Calculated properties

PBEsol+SOC predicts that trigonal Ba2MnO3 (barium manganese oxide) (P-3m1) (at 8 GPa) has a magnetic moment of 0.8 μB/atom.
BEEF-vdW gives orthorhombic Fe-Pt-Pd compound Fe3Pt2Pd (Imma) (spins ferromagnetic) a magnetic moment of 1.7 μB/atom.
r2SCAN meta-GGA gives cubic Co8Fe4AlSi3 (cobalt iron aluminum silicide) (Pm-3m) (+1.5% biaxial strain in the (001) plane) a magnetic moment of 1.4 μB/atom.
PBEsol+SOC predicts that hexagonal U-Ru-Ga compound URuGa (P-62m) has a magnetic moment of 0.4 μB/atom.
HISS gives C20H12N4NiS8 (P-1) (at 1 GPa) a magnetic moment of 0.0 μB/atom.
r2SCAN meta-GGA gives orthorhombic CsUAuS3 (cesium uranium gold sulfide) (Cmcm) (remark: doubtful: the cell isn't fully relaxed) a magnetic moment of 0.3 μB/atom.
HSE12s predicts that tetragonal FeGaO4 (iron gallium oxide) (I4_1md) (-0.8% biaxial strain in the (001) plane) has a magnetic moment of 0.0 μB/atom.
r2SCAN meta-GGA predicts that orthorhombic CsCoCrO4 (cesium cobalt chromium oxide) (Pmmn) has a magnetic moment of 0.3 μB/atom.
r²SCAN+SOC gives orthorhombic Ir-Co-Ni compound IrCo3Ni (Imm2) a magnetic moment of 0.0 μB/atom.
DFT (PBEsol) gives NaRuO3 (R-3c) (remark: not the ground state) a magnetic moment of 0.1 μB/atom.
DFT (PBEsol) gives MnFe3Co3Pt (P4mm) (remark: not the ground state) a magnetic moment of 1.9 μB/atom.
SOGGA predicts that fct CoPt (+2.25% shear strain between [100] and [001]) has a magnetic moment of 1.1 μB/atom. When unstrained CoPt (P4/mmm) is measured, the net moment is 1.2 μB/atom.